First-principles data

PET-OMat-S (machine-learned potential) gives GaInPAs [P-4m2] (under biaxial strain of -3.6% in the (110) plane, other dimensions fixed) an energy relative to the unstrained structure of 29.55 meV/atom and a direction-averaged in-plane stress σ_ip (positive for tension) of -5.661 GPa. LDA gives Bi₄Pb₇Se₁₃ [C2/m] (+1% [100] uniaxial strain, lateral dimensions fixed) an effective mass of electrons of 0.13 m_0. MS2 predicts that NiFeB₂ [I-4m2] has a D(E) averaged from about 0.4 eV below to about 0.4 eV above E_F of 0.333 states/eV per atom, a spin polarisation in the vicinity of the Fermi level of 8.58 % and a largest atomic spin magnetic moment of 1.148 μB. WC predicts that SbB₂N₃ [P3m1] (remark: doubtful: it includes the strain energy of another functional's geometry) has a formation energy per atom of 0.01 eV/atom. GGA-PBEsol gives SnCdLi [P6₃/mmc] a D_calc of 6.031 g/cc, a mean nearest-neighbour distance of 2.932 Å, an a of 4.825 Å, a lattice parameter c of 6.503 Å and an average Cd-site bond length (11 nearest neighbors) of 3.110 Å. PBE+D3(BJ) predicts that a two-dimensional structure of SnBrI has an orientationally averaged effective hole mass (harmonic average) of 1.166 m_0. GGA-PBE predicts that MnO [R-3m] (-1% biaxial strain in the (0001) plane) has an ε_⊥ (normal to the (0001) plane) of 1.053 %. optB88-vdW predicts that Pb₂Cs₂Cl₃Br₃ [Pmm2] has an orientationally averaged effective hole mass (harmonic average) of 0.177 m_0. optB88-vdW gives Sn₂Fe₃V₃ [P-6m2] (uniaxial strain ε = +4.5% along [0001]) a net magnetization of 0.75 μ_B/atom. r²SCAN predicts that ThGe2 [I41/amd] (-2.25% biaxial strain in the (001) plane) has an ε_⊥ (normal to the (001) plane) of 2.808 %. GW (G0W0 from PBEsol) gives AlInSbAs [Pmm2] a calculated energy band gap of 0.63 eV. Experiment gives unstrained Si3N4 (P63/m) a volume of 10.40 Å³/atom (295 K, diffraction). r2SCAN+D4 gives beta-Si3N4 [P63/m] (+1.6% biaxial strain in the (11-20) plane) a cell volume per atom of 10.5 Å3/atom. r²SCAN gives Bi2Sr2CaCu2O8 [I4/mmm] (remark: doubtful: it includes the strain energy of another functional's geometry) a formation energy per atom of -1.82 eV/atom. PBE0@PBE predicts that CdZnSn2O6 [R3] (-0.5% biaxial strain in the (0001) plane) has a calculated E_g^dir of 3.750 eV. LDA (VWN) gives FeCoMnNi [Pmmm] (on the lattice of FeCoPtNi) (remark: doubtful) a mean Fermi speed of 2.221 10⁵ m/s. SevenNet-0 (machine-learned potential) predicts that LaGdO₃ [P3m1] has a Voigt–Reuss–Hill shear modulus of 28.67 GPa, an aggregate Young's modulus Y (VRH) of 79.51 GPa, a stiffness matrix element C11 of 190.8 GPa, a stiffness matrix element C12 of 124.9 GPa, a stiffness matrix element C13 of 78.68 GPa and a stiffness matrix element C33 of 140.7 GPa.